We ran PET-OMat-S (machine-learned potential) on AlGaS₃ in R3c and found that its mean atomic volume is 18.1 A^3/atom.
We ran PET-OMat-S (machine-learned potential) on In in Im3̄m and found that its mean atomic volume is 27.7 A^3/atom. Experimentally, In (I4/mmm) has a volume of 26.02 Å³/atom (diffraction).
We ran PBEsol on Hf₂Al₃ in Fdd2 and found that its mean atomic volume is 17.8 A^3/atom.
When NbVN₂ in P6̄m2 is calculated with PBEsol, the mean atomic volume is 9.4 A^3/atom.
We ran r2SCAN on Te in Pm3̄m and found that its mean atomic volume is 32.2 A^3/atom. Experimentally, Te (P3221) has a volume of 33.77 Å³/atom (diffraction).
We ran PET-MAD-S 1.6 (machine-learned potential) on Cs₃KAg₂SbBi in Pm and found that its mean atomic volume is 41.0 A^3/atom.
When AlInGa₄N₆ in Cm is calculated with PBE, the mean atomic volume is 12.2 A^3/atom.
When GeBiSbSe4 in R3m is calculated with rev-vdW-DF2, the mean atomic volume is 26.6 A^3/atom.